| formula | symmetry | case | theory | calculated bandgap energy [eV] | lab value |
|---|---|---|---|---|---|
| K6CdBr8 | Fm-3m | - | HSE06 | 4.66 | - |
| NbCu24P7Se16S16 | No. 8 | - | r2SCANh | 1.54 | - |
| Ga2Sc | No. 65 | - | r2SCAN+rVV10 | 0.00 | - |
| RhSc15Zn8O32 | No. 166 | - | HSE06 | 4.22 | - |
| CoFeMn2P2 | No. 26 | - | r²SCAN | 0.00 | - |
| W3La2O12 | No. 15 | - | HSE06 | 5.35 | - |
| CaGeN2 | No. 61 | - | HSE06 | 4.01 | - |
| Zn2HgS3 | No. 43 | - | HSE06 | 2.15 | - |
| Ra3Se2O9 | No. 194 | - | G0W0 with spin-orbit coupling | 4.57 | - |
| In2Cs3Cl9 | No. 167 | - | HSE06 | 5.03 | - |
| YTa3N6 | P21/m | - | HSEsol | 1.25 | - |
| GaSiO3 | No. 88 | - | HSE06 | 4.44 | - |
| Ga24TiSi5O48 | P2/m | start: r²SCAN | GW (G₀W₀@r2SCAN) | 5.32 | - |
| TaBi5Ag18Se18 | No. 1 | - | HSE06 | 0.63 | - |
| Mo4Sr5Ba7N16 | No. 4 | - | HSE06 | 3.07 | - |
| GaZnAgS3 | No. 122 | - | r2SCAN+rVV10 | 1.70 | - |
| α-AgMgSb | - | - | HSE06 | 0.30 | band gap 0.16 eV (estimate from experiment) |
| Sr7Mg16CuP16 | Cm | - | r2SCANh | 0.00 | - |
| SrPbS2 | R-3m | - | HSE06 | 2.46 | - |
| beta-CdP2 | No. 96 | - | PBEsol | 1.37 | band gap 2.06 eV (single crystal, 300 K) |
| TaCsN2 | No. 122 | - | G0W0 with spin-orbit coupling | 3.40 | TaCsN2 (Fd-3m): band gap 2.2 eV (powder, diffuse reflectance) |
| Ba8Zn7PtC8O24F16 | No. 6 | - | HSE06 | 3.82 | - |
| O3-CrNaO2 | - | - | HSE06 | 4.88 | - |
| Dion–Jacobson layered perovskite Ta3Ca2RbO10 | - | - | HSE06 | 3.69 | - |